With HSE06, we obtain for zinc-blende boron antimonide a calculated band-gap energy of 1.3 eV. Calculations on tetragonal O5SnW (space group No. 107) (at 15 GPa) with HSE06@PBE yield a calculated band-gap energy of 3.3 eV. Calculations on cubic KLaO6Zr2 (space group No. 225) with HSEsol yield a calculated band-gap energy of 4.2 eV. With r2SCAN+rVV10, we obtain for V2SiN2S2 (space group P-6m2) (-0.8% biaxial strain in the (0001) plane) a calculated band-gap energy of 0.0 eV. With PBEsol, we obtain for hexagonal PSbScTa (space group No. 187) a calculated band-gap energy of 0.0 eV. With HSE06@PBE, we obtain for defect chalcopyrite ZnGa2S4 (space group I-4) (+1% uniaxial strain along [100], other dimensions held) a calculated band-gap energy of 3.4 eV. Calculations on trigonal ordered In0.75Sc0.25N (space group No. 156) (at the lattice parameters of In3AlN4) with PBEsol yield a calculated band-gap energy of 0.7 eV. Calculations on In2GaAl3N6 (space group Cm) with PBE yield a calculated band-gap energy of 1.6 eV. With MS2, we obtain for hexagonal GeNi6Si2 (space group No. 174) (at the lattice parameters of Pd6Si2Ge) a calculated band-gap energy of 0.0 eV. Calculations on Ga4PAs3 (space group Pm) (at 2 GPa) with GW (G₀W₀@PBE) yield a calculated band-gap energy of 1.5 eV. Experiment gives Ga4PAs3 (alloy, F-43m) a band gap of 1.72 eV (film, photoluminescence). Calculations on LiNbO3-type magnesium metasilicate with HSE06@PBE yield a calculated band-gap energy of 7.5 eV. In experiments on MgSiO3 (enstatite, Pbca), the band gap is 8.8 eV (300 K, normal-incidence specular reflectance). With PBE0, we obtain for tetragonal Ge3Si2Sn (space group No. 119) (-0.75% (001) biaxial strain) (remark: doubtful: the step to a band edge, which was taken from another method's bands, may not hold here) a calculated band-gap energy of 1.5 eV. Calculations on trigonal ordered HgS0.5Se0.25Te0.25 (space group No. 156) (-1% (11-20) biaxial strain) with PBEsol yield a calculated band-gap energy of 0.0 eV. Calculations on MgScGaSnN4 (space group Pm) with HSE06+D3(BJ)-ATM yield a calculated band-gap energy of 2.4 eV. Calculations on SnSi5C6 (space group Cm) (-1.2% biaxial strain in the (001) plane) with r2SCAN yield a calculated band-gap energy of 1.1 eV. With LDA, we obtain for a free-standing 2D crystal of indium monosulfide a calculated band-gap energy of 1.9 eV. Calculations on rock-salt RbBr (space group Fm-3m) with GW (G₀W₀@PBE) yield a calculated band-gap energy of 6.9 eV. Measurements on it find a band gap of 7.4 eV (rocksalt). With rSCAN, we obtain for orthorhombic HfO8Ti2V (space group No. 35) a calculated band-gap energy of 0.4 eV. Calculations on orthorhombic CoFe (space group No. 74) (+1.6% (001) biaxial strain) with PBEsol yield a calculated band-gap energy of 0.0 eV. When unstrained CoFe (phase not stated) is measured, the band gap is 0 eV (metallic, no gap). With HSE06@PBE, we obtain for wurtzite gallium arsenide (-1% (10-10) biaxial strain) a calculated band-gap energy of 1.3 eV. In the lab, unstrained GaAs (sphalerite, F-43m) shows a band gap of 1.43 eV (at Γ). Calculations on baddeleyite-type hafnium oxide (+3% (100) biaxial strain) with GW (G₀W₀@PBE) yield a calculated band-gap energy of 5.5 eV. Experimentally, unstrained HfO2 (monoclinic, P21/c) has a band gap of 6.0 eV (approximate). With LDA, we obtain for trigonal silver antimony selenide (space group No. 156) a calculated band-gap energy of 0.4 eV. As measured, AgSbSe2 (Fm-3m) has a band gap of 0.58 eV (298 K). Calculations on monoclinic ordered YSc0.5Ga0.5N2 (space group No. 8) with HSEsol yield a calculated band-gap energy of 1.7 eV. With PBE, we obtain for tetragonal CdPbS2 (space group No. 123) (at the lattice parameters of PbCdSe2) a calculated band-gap energy of 0.0 eV.